Ca2AuO2I (R-3m) | MGGAC | hole mass (harmonic mean over directions) 0.640 m_e
hexagonal Ga2Pt4ScTa (P-6m2), at 3 GPa | r²SCAN | density of states within about 0.2 eV of the Fermi level 0.414 states/eV per atom
orthorhombic HfMoO8TiZr (P222), +1.6% uniaxial strain along [010] | PBEsol+DMFT | largest lasting moment of a d shell in the paramagnet 1.777 μB | largest instantaneous moment of a d shell 2.135 μB
HfCd (P4/nmm) | SevenNet-l3i5 (machine-learned potential) | elastic constant C11 94.75 GPa | elastic constant C12 47.57 GPa | elastic constant C13 44.19 GPa | elastic constant C33 88.56 GPa | elastic constant C44 -10.44 GPa
tetragonal Co9Ga2Zn (P4/mmm), -4.5% biaxial strain in the (001) plane, other dimensions held | PBEsol (remark: doubtful) | energy relative to the unstrained cell 70.07 meV/atom
YPd2Al (P63/mmc), +2% biaxial strain in the (0001) plane | r²SCAN (remark: doubtful) | energy relative to the unstrained cell 8.498 meV/atom
hexagonal GaInS3 (P61), at 4.5 GPa | M08-SO | theoretical band gap 5.29 eV [lab value: GaInS3 (P61) at ambient pressure: band gap 2.73 eV (imaging spectroscopic ellipsometry)]
rhombohedral IrPtSr2 (R3m), on the lattice of Sr2IrNi | PBEsol | density of states within about 0.2 eV of the Fermi level 0.983 states/eV per atom | mean Fermi velocity 3.250 10⁵ m/s